First-principles data

Experiment gives HfN (Fm-3m) at ambient pressure a band gap of 0 eV (a metal, no gap). With GGA-PBEsol, we obtain for rock-salt hafnium mononitride (Fm-3m, cubic) (at 6 GPa) a computed band gap of 0.00 eV.
Calculations on ordered Zr0.5Hf0.5O2 (P2_1, monoclinic) with DFT-LDA yield a computed smallest direct gap of 3.724 eV.
Measurements on unstrained PbTiO3 (tetragonal, P4mm) find a highest zone-centre phonon of 794 cm⁻¹ (single crystal, A1(LO3) mode, Raman). With PET-MAD-S 1.6 (machine-learned potential), we obtain for macedonite (lead titanium oxide) (-0.8% biaxial strain in the (001) plane) (remark: without LO-TO splitting) a top optical phonon of 720 cm⁻¹.
Calculations on ScBN2 (R3m, rhombohedral) with PET-OMAD-S (machine-learned potential) yield a volume of 9.8 Å³ per atom.